DFT results

1. trigonal W$_{2}$TaSi$_{2}$C$_{5}$ (P3m1): DFT (PBEsol) lowest ω$_{opt}$(Γ) (< 0 if imaginary) 45.52 cm^-1
2. Y6LuScO2 (Fm-3m): rVV10 computed band gap 0.00 eV
3. SrCaPt2Ge6 (Amm2): DFT (r2SCAN) Θ$_{D}$ (elastic) 251.9 K
4. tetragonal Cu$_{2}$GaBS$_{4}$ (I$\bar{4}$): DFT (r2SCAN) ΔH$_{f}$ -0.58 eV/atom
5. tetragonal MgCdSi$_{2}$As$_{4}$ (I$\bar{4}$), -1.2% strain applied along the [110] axis: DFT (PBEsol) (remark: without LO-TO splitting) highest phonon wavenumber at q = 0 (without LO–TO splitting) 387 cm^-1
6. orthorhombic Rb$_{2}$ZrClI$_{2}$Br$_{3}$ (Fmm2): DFT (r2SCAN) computed band gap 2.55 eV
7. monoclinic Cu$_{2}$CdSiS$_{4}$ (Pc): PET-OMat-S (machine-learned potential) lowest ω$_{opt}$(Γ) (< 0 if imaginary) 52.96 cm^-1
8. orthorhombic Ta$_{2}$O$_{5}$ (Cmmm), (100) biaxial strain, ε = +2.4%: r2SCAN+rVV10 energy relative to the unstrained structure 24.19 meV atom⁻¹, mean in-plane stress σ$_{∥}$ (positive = tensile) 11.32 GPa
9. A-La$_{2}$O$_{3}$: DFT (LDA) volume 15.6 A^3/atom [lab value: La2O3 (Ia-3): volume = 18.62 Å³/atom (diffraction)]
10. tetragonal MgCdZn$_{2}$S$_{4}$ (I$\bar{4}$2m), -0.75% strain applied along the [110] axis: DFT (PBEsol) (remark: without LO-TO splitting) highest phonon wavenumber at q = 0 (without LO–TO splitting) 371 cm^-1
11. trigonal HfSSe (P3m1), (0001) biaxial strain, ε = -2.4%: rVV10 (remark: without LO-TO splitting) highest phonon wavenumber at q = 0 (without LO–TO splitting) 322 cm^-1
12. monoclinic Nb$_{2}$CP$_{2}$ (C2/m): HSE06+D3(BJ) Θ$_{D}$ (elastic) 664.1 K
13. orthorhombic MgLuNO (Pmma): r2SCAN+D3(BJ)-ATM static dielectric constant ε$_{0}$ 42.0
14. rhombohedral SiO$_{2}$ (R32), under 5 GPa: hybrid DFT (HSE06) relative volume variation -7.948 %
15. trigonal CaSnSeO$_{6}$ (P312): hybrid DFT (HSE06) volume 12.6 A^3/atom
16. Nb2WB6 (R-3m): RPA@r2SCAN ΔH$_{f}$ -0.51 eV/atom
17. cubic TiNiCuAl (F$\bar{4}$3m): r2SCAN+rVV10 ΔH$_{f}$ -0.51 eV/atom
18. orthorhombic Hf$_{2}$PtAl$_{3}$ (Cmmm): DFT (r2SCAN) volume 17.2 A^3/atom
19. tetragonal Co$_{4}$Pt (I4/m): DFT (r2SCAN) cell length a 5.747 Å, unit-cell parameter c 3.598 Å, density ρ 12.04 g/cc, nearest-neighbor distance averaged over all atoms 2.485 Å, average distance from Pt to its 12 nearest neighbors 2.580 Å
20. tetragonal NaCu$_{2}$VSe$_{4}$ (P$\bar{4}$2m): TM volume 26.3 A^3/atom
21. monoclinic NbPt (P2/m): AM05 near-Fermi-level density of states (DOS, window half-width ≈ 0.2 eV) 0.570 states/eV per atom
22. tetragonal BaMgBiF (P4/nmm), +2% biaxial strain in (001), no Poisson relaxation: DFT (r2SCAN) computed direct band gap 1.373 eV [lab value: unstrained BaMgBiF (LaOAgS-type (1111) tetragonal, P4/nmm): band gap = 0.9 eV (powder, diffuse reflectance)]
23. rhombohedral Ge$_{3}$Sn$_{11}$ (R3m): DFT (r2SCAN) ΔH$_{f}$ 0.04 eV/atom
24. HgGa4P4Se (R3m), +0.75% biaxial strain in the (0001) plane: DFT (r2SCAN) energy relative to the unstrained structure 1.288 meV atom⁻¹, mean in-plane stress σ$_{∥}$ (positive = tensile) 1.245 GPa